First-principles data

Within DFT-PBEsol, hexagonal RuLuB (P-62m) ((0001) biaxial strain, ε = -2%) (remark: doubtful) is found to have a DOS near E_F (about ±0.2 eV) of 0.667 states/eV per atom and an energy difference ΔE with respect to the unstrained lattice of 9.569 meV atom⁻¹.
trigonal AlGa3N3As (P3m1) was studied in DFT-PBE, where its DOS near E_F (about ±0.2 eV) equals 0.099 states/eV per atom.
Within RPBE, Ni6BC2 (P-62m) is found to have a DOS near E_F (about ±0.2 eV) of 0.472 states/eV per atom.
Within DFT-PBEsol, rhombohedral PdCoFe2 (R-3m) (lattice fixed to that of Fe2CoNi) is found to have a DOS near E_F (about ±0.2 eV) of 1.416 states/eV per atom, an avg. Fermi velocity v_F of 2.545 10⁵ m/s, a max. atomic spin moment m_s of 2.092 μ_B, an unscreened plasma energy averaged over polarisation directions of 6.007 eV, an ab-plane unscreened plasma frequency of 6.354 eV and a Drude plasma energy ħω_p along the c axis of 5.242 eV.
Within DFT-r2SCAN, monoclinic ordered ZrW0.5Mo0.5N2 (Cm) is found to have a DOS near E_F (about ±0.2 eV) of 0.288 states/eV per atom.
1T-PtSe2 (P-3m1) (+1.5% biaxial strain in the (0001) plane) was studied in r2SCAN+rVV10, where its DOS near E_F (about ±0.2 eV) equals 0.204 states/eV per atom.
orthorhombic ordered Sn0.7Si0.3 (Imm2) ((001) biaxial strain, ε = +2%) was studied in DFT-PBEsol, where its DOS near E_F (about ±0.2 eV) equals 0.512 states/eV per atom, its energy difference ΔE with respect to the unstrained lattice equals 3.300 meV atom⁻¹ and its average in-plane normal stress (+ tensile, − compressive) equals 1.194 GPa.
Within BLYP, rhombohedral Nb2ZrHf2N5 (R3m) is found to have a DOS near E_F (about ±0.2 eV) of 0.338 states/eV per atom.
Within PBEsol+D3(BJ), tetragonal AuCuAg (I4mm) (under an applied pressure of 16 GPa) is found to have a DOS near E_F (about ±0.2 eV) of 0.251 states/eV per atom and an avg. Fermi velocity v_F of 10.89 10⁵ m/s.
Zr2HfN3 (P-3m1) was studied in revPBE, where its DOS near E_F (about ±0.2 eV) equals 0.302 states/eV per atom.
Within DFT-PBE, a free-standing 2D crystal of molybdenum disulphide is found to have a DOS near E_F (about ±0.2 eV) of 0.482 states/eV per atom.
Within DFT-PBE, HfTi3N4 (C2/m) (+4.5% biaxial strain in the (001) plane) is found to have a DOS near E_F (about ±0.2 eV) of 0.483 states/eV per atom, an energy difference ΔE with respect to the unstrained lattice of 62.25 meV atom⁻¹ and an average in-plane normal stress (+ tensile, − compressive) of 20.16 GPa.
Within DFT-PBE, ReFePdNi5 (P4/mmm) is found to have a DOS near E_F (about ±0.2 eV) of 1.340 states/eV per atom, a DOS spin polarization near E_F of -28.61 % and a max. atomic spin moment m_s of 3.202 μ_B.
Within DFT (LDA), trigonal MoReS2Te2 (P3m1) is found to have a DOS near E_F (about ±0.2 eV) of 0.426 states/eV per atom.
orthorhombic MoTiSi2 (Pmc21) was studied in DFT-PBE, where its DOS near E_F (about ±0.2 eV) equals 0.770 states/eV per atom.
GeBiAsTe4 (I-4m2) (on the lattice of GeBiSbTe4) was studied in DFT-PBEsol (remark: doubtful), where its DOS near E_F (about ±0.2 eV) equals 0.361 states/eV per atom.
rhombohedral tantalum ditelluride (R3m) was studied in optB88-vdW, where its DOS near E_F (about ±0.2 eV) equals 0.874 states/eV per atom, its avg. Fermi velocity v_F equals 2.694 10⁵ m/s, its unscreened plasma energy averaged over polarisation directions equals 2.692 eV, its ab-plane unscreened plasma frequency equals 3.196 eV, its Drude plasma energy ħω_p along the c axis equals 1.145 eV and its ρ_0λ averaged over transport directions equals 19.06 10⁻¹⁶ Ω m². When TaTe2 (C2/m) is measured, the plasma energy is 2.83 eV (in the basal plane, 300 K, ab-plane reflectance).
Within DFT-PBEsol, ZnRh (Pm-3m) is found to have a DOS near E_F (about ±0.2 eV) of 0.817 states/eV per atom and an avg. Fermi velocity v_F of 4.562 10⁵ m/s.
Within DFT-PBE, trigonal RuNb3N4 (P3m1) ((0001) biaxial strain, ε = -0.75%) is found to have a DOS near E_F (about ±0.2 eV) of 0.419 states/eV per atom.
Within TPSS, monoclinic MoNbTa2C4 (C2/m) (+1.5% biaxial strain parallel to (100), zero out-of-plane strain) is found to have a DOS near E_F (about ±0.2 eV) of 0.315 states/eV per atom.
Within DFT-PBE, orthorhombic NiPdGeSi (Pmc21) (-1.2% [100] uniaxial strain) is found to have a DOS near E_F (about ±0.2 eV) of 0.253 states/eV per atom.
Within WC, cubic CdLaLi2 (Fm-3m) (lattice fixed to that of Li2LaIn) is found to have a DOS near E_F (about ±0.2 eV) of 1.148 states/eV per atom and an avg. Fermi velocity v_F of 2.631 10⁵ m/s.
orthorhombic ordered In0.5Al0.5Sb (Amm2) (sheared by +3% between the [100] and [010] axes) was studied in PBE+D3(BJ) (remark: doubtful: it relaxed to a cell whose proportions differ from the given one's by over 8%), where its DOS near E_F (about ±0.2 eV) equals 0.355 states/eV per atom, its energy difference ΔE with respect to the unstrained lattice equals 1.815 meV atom⁻¹ and its shear stress component equals 0.815 GPa.
Within DFT-PBEsol, HfTa3 (Cmmm) is found to have a DOS near E_F (about ±0.2 eV) of 1.476 states/eV per atom.